formula  space group  system  functional  remark  result  measured
trigonal SrIrRhO6  P312  -  r²SCAN  -  net magnetization 0.23 Bohr magnetons per atom  -
BaCa2Mg  C2/m  La substituting for Ba, 1 in 8  r²SCAN+SOC  doubtful: it includes the strain energy of another functional's geometry  energy of substitution -0.10 eV  -
tetragonal CeIrGe3  I4mm  -  r²SCAN  -  DOS near E_F (about ±0.4 eV) 0.497 states/eV per atom; DOS spin polarization near E_F 40.10 %; maximum spin magnetic moment on a single atom 0.964 μ_B  ordered moment 0.62 μB (for Ce, 1.5 K, powder neutron diffraction)
tetragonal ScZr4N5(110) surface  I4/m  5.1 Å thick film  r²SCAN+SOC  doubtful  workfunction 2.32 eV  -